Computed values

At the PBEsol level, Sr3Zr3Co2Ni2 in Cm (+1% biaxial strain in the (100) plane) shows a volume per atom of 23.1 A^3/atom.

When Ag3O4V (C2/c) is measured, the volume is 14.58 Å³/atom (100 K, diffraction). At the PBEsol level, Ag3O4V in P-1 (remark: doubtful: it relaxed to a cell whose proportions differ from the given one's by over 8%) shows a volume per atom of 14.0 A^3/atom.

At the rSCAN level, ordered Sn0.25Ge0.5Si0.25O2 in Pm (-3% axial strain in the [010] direction) shows a calculated band gap Eg of 2.68 eV.

At the PBEsol level, Cl4Na2Ni in I41/amd shows a largest local magnetic moment (spin contribution) of 1.427 μB.

According to GFN1-xTB (tight binding), MoNbS8W2 in P3m1 has a density of electronic states g(E) within roughly 0.4 eV on either side of the Fermi level of 0.253 states/eV per atom.

At the GFN1-xTB (tight binding) level, S4Se4TaW3 in P3m1 (-1.5% axial strain along [1-100] at fixed cross-section) shows a density of electronic states g(E) within roughly 0.4 eV on either side of the Fermi level of 0.262 states/eV per atom, a strain energy of 2.297 meV atom⁻¹ and a uniaxial stress (+ tensile, − compressive) of -2.805 GPa.

According to SevenNet-0 (machine-learned potential), BaPdCdCu in F-43m has a formation enthalpy of -0.16 eV/atom.

According to r2SCAN, Cd5MgS6 in P31m (+1% axial strain in the [0001] direction) has a calculated smallest valence-to-conduction band gap at the same k-point of 1.935 eV.